Relaxed structures from a DFT study of Mg on Bi's site in SrBi2Ta2O9 (Cmc21)

They can include metastable forms and reference structures, such as a clean host or a free molecule. Learned potentials proposed many of the starting structures, and made any amorphous part.

A periodic cell (Bi15MgO72Sr8Ta16, charge -1), relaxed in DD-RSH-CAM with forces of up to 0.14 eV/Å left:
112
Lattice="0 0 -11.1166 0 11.1055 -5.5583 12.5713 -2.7764 0" pbc="T T T"
O 1.652 8.326 -15.462
O 10.539 8.349 -15.511
O 6.177 8.557 -15.132
O 8.685 4.521 -14.161
O 3.879 7.31 -14.173
O 0.006 6.684 -14.071
Ta 10.516 4.167 -14.027
Ta 2.061 6.931 -14.022
Sr 0.013 9.746 -14.027
Bi 7.501 6.735 -13.395
Bi 5.021 9.573 -13.443
Bi 4.968 3.874 -13.265
O 10.497 2.723 -12.736
O 2.107 5.487 -12.717
O 10.893 5.512 -12.674
O 1.685 8.287 -12.677
O 10.499 8.272 -12.737
O 6.195 8.155 -12.376
O 6.333 5.35 -12.323
O 6.109 2.493 -12.197
O 8.674 1.021 -11.36
O 8.687 6.581 -11.35
O 3.895 9.322 -11.359
O 0.018 9.959 -11.371
Ta 10.513 1.373 -11.25
O 12.562 1.625 -11.349
O 3.872 3.673 -11.271
Sr 0.006 6.918 -11.253
Ta 10.515 6.929 -11.255
Ta 2.069 9.709 -11.264
Sr 12.552 -1.428 -11.243
Ta 2.059 4.123 -11.236
Bi 7.489 -1.102 -10.618
Bi 7.583 4.389 -10.564
Bi 5.032 7.183 -10.646
Mg 5.239 1.855 -10.406
O 1.969 -0.011 -9.95
O 10.497 2.808 -9.953
O 10.548 8.353 -9.952
O 10.897 0.019 -9.901
O 1.597 2.787 -9.901
O 2.055 5.56 -9.944
O 10.93 5.572 -9.908
O 1.672 8.344 -9.908
O 6.309 0.286 -9.593
O 6.36 5.782 -9.552
O 6.215 8.547 -9.575
O 6.379 3.072 -9.371
O 3.893 1.721 -8.871
O 8.685 -1.02 -8.601
O 8.722 4.603 -8.603
O 0.002 6.678 -8.57
O 3.886 7.295 -8.605
O 12.567 -1.618 -8.509
Ta 10.504 -1.385 -8.47
Ta 2.119 1.395 -8.523
Ta 10.538 4.17 -8.468
Ta 2.063 6.941 -8.478
Sr 0.003 9.731 -8.477
Sr 0.006 4.146 -8.444
Bi 7.458 1.244 -7.929
Bi 5.098 4.031 -7.885
Bi 5.016 9.527 -7.86
Bi 7.556 6.786 -7.849
O 2.13 -0.046 -7.188
O 10.51 2.729 -7.173
O 2.064 5.511 -7.163
O 10.497 8.27 -7.18
O 10.873 -0.04 -7.109
O 1.774 2.731 -7.135
O 10.922 5.501 -7.114
O 1.657 8.279 -7.128
O 6.315 -0.157 -6.815
O 6.173 2.591 -6.753
O 6.383 5.368 -6.812
O 6.194 8.126 -6.802
O 8.679 1.017 -5.756
O 0.008 4.354 -5.805
O 8.695 6.533 -5.821
O 12.56 7.153 -5.813
O 3.868 9.308 -5.814
Sr 0.017 1.383 -5.721
Ta 10.494 1.363 -5.692
O 3.909 3.82 -5.729
Ta 2.086 4.139 -5.691
Sr 0.006 6.886 -5.685
Ta 10.52 6.915 -5.694
Ta 2.044 9.678 -5.697
Bi 7.535 -1.118 -5.082
Bi 5.002 1.636 -5.052
Bi 5.003 7.156 -5.071
Bi 7.523 4.364 -5.031
O 2.057 0.024 -4.389
O 10.553 2.808 -4.392
O 2.023 5.57 -4.379
O 10.909 0.013 -4.338
O 1.674 2.78 -4.345
O 10.915 5.565 -4.336
O 6.324 0.215 -4.01
O 6.359 5.781 -4.024
O 6.206 2.967 -3.935
O 8.685 -1.038 -3.072
O 0.003 1.146 -2.981
O 3.875 1.764 -3.009
Ta 10.501 -1.381 -2.918
Ta 2.046 1.384 -2.905
Sr 12.568 1.386 -2.918
Bi 7.452 1.241 -2.22
O 2.058 -0.059 -1.615
O 10.888 -0.045 -1.556
O 1.664 2.74 -1.558
O 6.342 -0.241 -1.266

A periodic cell (Bi15MgO72Sr8Ta16, net moment 1 μB), relaxed in DD-RSH-CAM with forces of up to 0.11 eV/Å left:
112
Lattice="0 0 -11.1166 0 11.1055 -5.5583 12.5713 -2.7764 0" pbc="T T T"
O 1.659 8.333 -15.468
O 10.474 8.377 -15.511
O 6.194 8.556 -15.127
O 12.564 3.906 -14.1
O 8.675 4.529 -14.15
O 3.88 7.319 -14.15
Ta 10.512 4.175 -14.026
Ta 2.054 6.931 -14.031
Sr 0.016 9.749 -14.034
Bi 7.511 6.706 -13.383
Bi 4.947 9.465 -13.403
Bi 4.98 3.873 -13.259
O 10.494 2.729 -12.744
O 2.095 5.497 -12.718
O 10.886 5.524 -12.684
O 1.668 8.293 -12.692
O 10.469 8.296 -12.741
O 6.34 5.321 -12.319
O 6.175 8.101 -12.349
O 6.089 2.463 -12.185
O 8.677 1.003 -11.358
O 12.561 1.626 -11.35
O 3.877 9.302 -11.377
O 0.011 9.972 -11.389
Sr 12.555 -1.411 -11.255
O 3.883 3.698 -11.267
O 8.683 6.584 -11.335
Sr 0.007 6.925 -11.262
Ta 10.512 6.943 -11.261
Ta 2.053 9.714 -11.27
Ta 10.517 1.384 -11.249
Ta 2.064 4.133 -11.239
Bi 7.546 -1.15 -10.604
Bi 5.017 7.108 -10.627
Bi 7.624 4.375 -10.543
Mg 5.264 1.884 -10.406
O 1.969 0.003 -9.951
O 10.489 2.825 -9.964
O 10.546 8.361 -9.955
O 10.91 0.029 -9.913
O 1.605 2.79 -9.906
O 2.054 5.568 -9.941
O 10.939 5.59 -9.921
O 1.669 8.357 -9.911
O 6.37 0.301 -9.575
O 6.206 8.5 -9.573
O 6.353 5.747 -9.543
O 6.437 3.059 -9.361
O 3.91 1.714 -8.88
O 8.691 -0.878 -8.556
O 8.732 4.632 -8.603
O 0.006 6.707 -8.593
O 3.883 7.301 -8.589
O 12.546 -1.617 -8.524
Ta 10.534 -1.366 -8.47
Ta 2.139 1.404 -8.535
Sr 0.025 4.172 -8.467
Ta 10.558 4.2 -8.479
Ta 2.054 6.956 -8.479
Sr 0 9.758 -8.482
Bi 5.149 4.006 -7.909
Bi 7.425 1.099 -7.834
Bi 7.583 6.761 -7.828
Bi 5.009 9.505 -7.811
O 2.128 -0.029 -7.193
O 10.562 2.762 -7.193
O 2.03 5.524 -7.159
O 10.515 8.286 -7.179
O 10.913 -0.022 -7.121
O 1.766 2.749 -7.146
O 10.927 5.529 -7.123
O 1.647 8.298 -7.13
O 6.269 -0.239 -6.768
O 6.211 2.538 -6.758
O 6.398 5.342 -6.804
O 6.207 8.107 -6.779
O 8.658 1.089 -6.016
O 12.541 1.59 -5.776
O 8.692 6.542 -5.836
O 12.547 7.167 -5.777
O 3.862 9.327 -5.826
Sr 0.022 1.391 -5.719
Ta 10.549 1.394 -5.723
O 3.926 3.837 -5.733
Ta 2.124 4.142 -5.702
Sr 0.005 6.907 -5.688
Ta 10.516 6.93 -5.686
Ta 2.036 9.692 -5.696
Bi 5.04 7.134 -5.068
Bi 7.497 -1.234 -5.021
Bi 5.016 1.586 -5.008
Bi 7.539 4.335 -5.014
O 2.047 0.028 -4.396
O 10.805 0.035 -4.363
O 1.681 2.793 -4.359
O 10.489 2.816 -4.412
O 2.032 5.577 -4.388
O 10.898 5.576 -4.338
O 6.331 0.177 -3.987
O 6.366 5.764 -4.017
O 6.224 2.945 -3.93
O 12.563 -1.584 -3.017
O 8.652 -1.096 -3.04
O 3.878 1.729 -3.024
Ta 10.485 -1.378 -2.916
Ta 2.039 1.394 -2.915
Sr 12.565 1.383 -2.924
Bi 7.454 1.216 -2.171
O 2.019 -0.047 -1.62
O 10.875 -0.03 -1.574
O 1.681 2.752 -1.567
O 6.349 -0.269 -1.191
